Simulation summary

KYSeTe (R3m, #160) / PET-MAD-S 1.6 (machine-learned potential) / volume per atom: 32.3 A^3/atom
Nb5Mo (Cmmm) / DFT-HSE06 (remark: doubtful: it relaxed to a cell whose proportions differ from the given one's by over 8%) / minimum optical phonon frequency ω_min at the Γ point (imaginary modes negative): 117.4 cm^-1
Pb2Sn2Se2STe (Cm) / DFT-r2SCAN (remark: without LO-TO splitting) / highest phonon wavenumber at q = 0 (without LO–TO splitting): 176 cm^-1
CsPbSbBr6 (P312, #149) / HSE06+BSE / E_b (lowest direct exciton): 0.964 eV / lowest optically allowed excitonic transition energy: 2.738 eV
rock-salt aluminum nitride, under biaxial strain of +0.5% in the (001) plane / HSE06+BSE / real part of the complex refractive index at 589 nm with excitonic effects: 2.392; vs experimental value: unstrained AlN (wurtzite, P63mc): refractive index = 2.2 (300 K)
GeRu2O6 (P-31m, #162), using the PbRu2O6 cell parameters / DFT-r2SCAN (remark: without LO-TO splitting) / highest phonon wavenumber at q = 0 (without LO–TO splitting): 564 cm^-1
CaZnBr2 (R-3m, #166) / DFT (LDA) (remark: doubtful: it relaxed to a cell whose proportions differ from the given one's by over 8%) / elastic tensor component C44: 4.52 GPa / Hill-averaged Poisson ratio: 0.280 / longitudinal wave velocity of the polycrystalline aggregate: 2.527 km s⁻¹ / transverse sound velocity v_t of the polycrystalline aggregate: 1.397 km s⁻¹ / elastic Debye temperature θ_D: 147.0 K
Ba2SrMn2O8 (R-3m) / HISS / calculated bandgap: 4.30 eV
Ta2NbSi2C5 (P3m1) / DFT-HSE06 / average DOS within approximately ±0.2 eV of the Fermi level: 0.290 states/eV per atom
Ti5Rh3 (P4/mmm, #123) / DFT (LDA) (remark: doubtful: it includes the strain energy of another functional's geometry) / E_f: -0.65 eV/atom
FePt2Ni (P4/mmm) / DFT (LDA) / E_f: -0.14 eV/atom
Zr2Al (I4/mmm) / DFT-PBEsol / E_f: -0.30 eV/atom
ordered NbRhSb0.25As0.75 (P-43m, #215) / DFT-r2SCAN / volume per atom: 18.2 A^3/atom
Nb3Mo2Co (P4/mmm, #123) / DFT-r2SCAN / average DOS within approximately ±0.2 eV of the Fermi level: 0.850 states/eV per atom
CuHg2GaS4 (I-42m, #121) / r2SCAN0+SOC / volume per atom: 21.8 A^3/atom
In2S3 (R-3c), -1% biaxial strain in the (11-20) plane / r2SCANh / calculated smallest valence-to-conduction band gap at the same k-point: 1.912 eV; vs experimental value: unstrained In2S3 (β, I41/amd): smallest direct gap = 2.03 eV (300 K, optical)
Sn2PtS4Se2 (C2/m, #12) / DD-RSH-CAM+SOC / calculated smallest valence-to-conduction band gap at the same k-point: 1.989 eV
ordered K0.5Rb0.5AlS2 (Pm, #6) / DFT-r2SCAN / minimum optical phonon frequency ω_min at the Γ point (imaginary modes negative): 30.10 cm^-1 / mean clamped-ion dielectric constant: 2.997 / n_avg (long-wavelength limit, mean over directions): 1.731
AcInSe2 (R-3m) / PBE0-1/3 / calculated bandgap: 2.92 eV
K2NaH2F (Cm, #8) / r2SCAN+D3(BJ) (remark: doubtful: it includes the strain energy of another functional's geometry) / formation energy referenced to the P-3m1 phases of K3H2F and Na3H2F: 38.27 meV/atom
VNbC (R3m, #160) / optB88-vdW / volume per atom: 12.8 A^3/atom
Ag3CuAl2 (P3m1, #156) / EAM (force field) / volume per atom: 16.3 A^3/atom
RaSnO3 (Pm-3m) / DFT-r2SCAN (remark: doubtful: two programs disagree under PBEsol) / mean clamped-ion dielectric constant: 4.669 / n_avg (long-wavelength limit, mean over directions): 2.161
CaCdO2 (P3121) / DFT-r2SCAN / crystal density: 4.727 g cm⁻³ / average nearest-neighbor distance: 2.183 Å / lattice constant a: 5.741 Å / c lattice constant: 6.811 Å / mean Ca-site bond distance (CN = 4): 2.264 Å
brownmillerite-type Sr2In2O5 / PET-OMAD-S (machine-learned potential) / volume per atom: 15.5 A^3/atom; vs experimental value: volume = 15.46 Å³/atom (diffraction)
Na3HF2 (Immm) / DFT-HSE06 (remark: doubtful: it includes the strain energy of another functional's geometry) / E_f: -1.95 eV/atom
ordered Na0.5Li1.5Te (P-4m2, #115) / DFT-PBEsol / elastic Debye temperature θ_D: 236.1 K
MoSi (P4/nmm, #129) / DFT (LDA) / minimum optical phonon frequency ω_min at the Γ point (imaginary modes negative): 224.5 cm^-1
Hf2CuAg (Cmm2, #35) / v2-sregTM / calculated bandgap: 0.00 eV
LiIO3 (P63), +0.8% biaxial strain in the (0001) plane / DFT-r2SCAN / E(ε) − E(0): 0.640 meV/atom / mean in-plane normal stress in the tension-positive convention: 0.959 GPa
ordered InP0.4As0.4Sb0.2 (I-4m2, #119) / DFT-HSE06 / calculated smallest valence-to-conduction band gap at the same k-point: 0.477 eV
YAlO3 (yttrium orthoaluminate) (Imma, #74), uniaxial strain ∥ [100]: -2% / DFT-r2SCAN (remark: without LO-TO splitting) / highest phonon wavenumber at q = 0 (without LO–TO splitting): 797 cm^-1